First-principles data

rhombohedral Rb2NbTe3O12 (space group R-3m) was studied in r2SCAN meta-GGA, where its cell volume per atom equals 15.2 Å3/atom.
Within r2SCAN+U, Ag3CuF6 (space group P-1) is found to have a cell volume per atom of 13.3 Å3/atom.
Within r2SCAN+U, NaYPuBr6 (space group P-31c) is found to have a cell volume per atom of 34.2 Å3/atom.
Within r2SCAN meta-GGA, La9ScIn2 (space group P4/mmm) is found to have a cell volume per atom of 33.2 Å3/atom.
monoclinic Hf2NiIr (space group P2_1/m) was studied in r2SCAN meta-GGA, where its cell volume per atom equals 17.1 Å3/atom.
monoclinic TiNi6Al3 (space group P2_1/m) was studied in r2SCAN meta-GGA, where its cell volume per atom equals 11.7 Å3/atom.
orthorhombic Sc3Zr (space group Pmm2) was studied in r2SCAN meta-GGA, where its cell volume per atom equals 24.3 Å3/atom.
Measurements on AgCrS2 (R3m) find a volume of 17.93 Å³/atom (4 K, diffraction). rhombohedral silver chromium disulfide (space group R3m) was studied in r2SCAN meta-GGA, where its cell volume per atom equals 18.3 Å3/atom.
monoclinic Rb2Al2Sb3 (space group C2/m) was studied in r2SCAN+rVV10, where its cell volume per atom equals 33.9 Å3/atom.
Within r2SCAN meta-GGA, tetragonal Zr2Mn5AlB2 (space group P4/mbm) is found to have a cell volume per atom of 12.8 Å3/atom.
monoclinic Ba6Bi2SbP (space group P2_1/c) was studied in r2SCAN+rVV10, where its cell volume per atom equals 45.9 Å3/atom.
In experiments on C10H8N4I4 (P-1), the volume is 15.73 Å³/atom (100 K, diffraction). triclinic C10H8N4I4 (space group P-1) was studied in r2SCAN+rVV10, where its cell volume per atom equals 14.8 Å3/atom.
tetragonal HfZrMoPt (space group P4mm) was studied in r2SCAN meta-GGA, where its cell volume per atom equals 18.2 Å3/atom.
tetragonal Mg2Ta2FeCoIr2 (space group P-4m2) was studied in r2SCAN meta-GGA, where its cell volume per atom equals 14.7 Å3/atom.
Within r2SCAN meta-GGA, cubic ZrIrPdAl (space group F-43m) is found to have a cell volume per atom of 16.2 Å3/atom.
Within r2SCAN meta-GGA, orthorhombic Ti5CuZn4 (space group Pmma) is found to have a cell volume per atom of 15.2 Å3/atom.